anisotropic Eliashberg theory in PBEsol run on Pt₅InP (platinum indium phosphide) in P4/mmm, no. 123 finished: superconducting temperature by anisotropic Eliashberg theory = 0.0 K
anisotropic Eliashberg theory in PBEsol run on Mo-Tc-Al compound MoTc₂Al in Fm3̄m, no. 225 finished: superconducting temperature by anisotropic Eliashberg theory = 2.3 K
anisotropic Eliashberg theory in PBEsol run on LiBeGe in F-43m finished: superconducting temperature by anisotropic Eliashberg theory = 2.9 K
anisotropic Eliashberg theory in PBEsol run on B19 MoPt finished: superconducting temperature by anisotropic Eliashberg theory = 1.8 K
anisotropic Eliashberg theory in PBEsol run on Rh3CdIn2 in P-3m1 finished: superconducting temperature by anisotropic Eliashberg theory = 0.0 K
anisotropic Eliashberg theory in PBEsol run on Ca-Y-Ir compound CaYIr₄ in F4̄3m, no. 216 finished: superconducting temperature by anisotropic Eliashberg theory = 10.6 K
anisotropic Eliashberg theory in PBEsol run on CaCuSi (calcium copper silicide) in P6₃/mmc, no. 194 finished: superconducting temperature by anisotropic Eliashberg theory = 1.2 K
anisotropic Eliashberg theory in PBEsol run on Ba2ZnGeSi2 in Imm2 finished: superconducting temperature by anisotropic Eliashberg theory = 2.2 K
anisotropic Eliashberg theory in PBEsol run on YZrCu₄Si₄ (yttrium zirconium copper silicide) in P4/mmm, no. 123 finished: superconducting temperature by anisotropic Eliashberg theory = 0.0 K
anisotropic Eliashberg theory in PBEsol run on Sc₃MgN (scandium magnesium nitride) in Pm3̄m, no. 221 finished: superconducting temperature by anisotropic Eliashberg theory = 1.3 K
anisotropic Eliashberg theory in PBEsol run on BaAg in Pm-3m finished: superconducting temperature by anisotropic Eliashberg theory = 0.9 K
anisotropic Eliashberg theory in PBEsol run on Li-Lu-Tl compound LiLuTl₆ in Fm3̄m, no. 225 finished: superconducting temperature by anisotropic Eliashberg theory = 2.3 K
anisotropic Eliashberg theory in PBEsol run on La-Th-In compound La₅ThIn₂ in I4/mmm, no. 139 finished: superconducting temperature by anisotropic Eliashberg theory = 9.8 K
anisotropic Eliashberg theory in PBEsol run on Ba-Pd compound Ba₂Pd in P3̄m1, no. 164 finished: superconducting temperature by anisotropic Eliashberg theory = 0.0 K
anisotropic Eliashberg theory in PBEsol run on cubic Laves phase ThOs₂ finished: superconducting temperature by anisotropic Eliashberg theory = 4.2 K
anisotropic Eliashberg theory in PBEsol run on Rb₂Au₃Te₃ (rubidium gold telluride) in P6̄2m, no. 189 finished: superconducting temperature by anisotropic Eliashberg theory = 0.0 K
anisotropic Eliashberg theory in PBEsol run on ScZrN₂ (scandium zirconium nitride) in P4/mmm, no. 123 finished: superconducting temperature by anisotropic Eliashberg theory = 1.2 K
anisotropic Eliashberg theory in PBEsol run on Ca₂Ge₂Bi in P4/mbm, no. 127 finished: superconducting temperature by anisotropic Eliashberg theory = 0.0 K
anisotropic Eliashberg theory in PBEsol run on Ca₄In₂N (calcium indium nitride) in Cmmm, no. 65 finished: superconducting temperature by anisotropic Eliashberg theory = 0.0 K
anisotropic Eliashberg theory in PBEsol run on Th-Au-Al compound ThAu₂Al₂ in P4/nmm, no. 129 finished: superconducting temperature by anisotropic Eliashberg theory = 0.0 K
anisotropic Eliashberg theory in PBEsol run on Ba-Pd-Tl-Bi compound BaPdTlBi in Cmcm, no. 63 finished: superconducting temperature by anisotropic Eliashberg theory = 1.5 K
anisotropic Eliashberg theory in PBEsol run on Ca2ZnGa2Si in P-6m2 finished: superconducting temperature by anisotropic Eliashberg theory = 0.0 K
anisotropic Eliashberg theory in PBEsol run on Nb₃TcH₈ (niobium technetium hydride) in Pm3̄m, no. 221 finished: superconducting temperature by anisotropic Eliashberg theory = 1.2 K
anisotropic Eliashberg theory in PBEsol run on NaTl-type LiCd in Fd-3m finished: superconducting temperature by anisotropic Eliashberg theory = 0.2 K
anisotropic Eliashberg theory in PBEsol run on SrRh3Ga2 in P6/mmm finished: superconducting temperature by anisotropic Eliashberg theory = 4.8 K
anisotropic Eliashberg theory in PBEsol run on CaIrSi₃ (calcium iridium silicide) in I4mm, no. 107 finished: superconducting temperature by anisotropic Eliashberg theory = 2.3 K; vs measured: superconducting temperature 3.6 K (from the specific heat's onset, on a multiphase polycrystal)
anisotropic Eliashberg theory in PBEsol run on Ra-Ba-Pt compound Ra₃BaPt₂ in P3m1, no. 156 finished: superconducting temperature by anisotropic Eliashberg theory = 0.0 K
anisotropic Eliashberg theory in PBEsol run on Li-Ti-Zn-Al compound LiTi₂Zn₂Al in P4/mmm, no. 123 finished: superconducting temperature by anisotropic Eliashberg theory = 0.0 K
anisotropic Eliashberg theory in PBEsol run on RhBe₄Ge (rhodium beryllium germanide) in F4̄3m, no. 216 finished: superconducting temperature by anisotropic Eliashberg theory = 0.1 K
anisotropic Eliashberg theory in PBEsol run on Ba-Pd-In compound BaPdIn in P2₁3, no. 198 finished: superconducting temperature by anisotropic Eliashberg theory = 0.4 K
anisotropic Eliashberg theory in PBEsol run on Au-Tl-Bi compound Au₂TlBi in P6̄m2, no. 187 finished: superconducting temperature by anisotropic Eliashberg theory = 0.7 K
anisotropic Eliashberg theory in PBEsol run on Li-Cu-Be compound Li₃Cu₂Be in C2/m, no. 12 finished: superconducting temperature by anisotropic Eliashberg theory = 0.5 K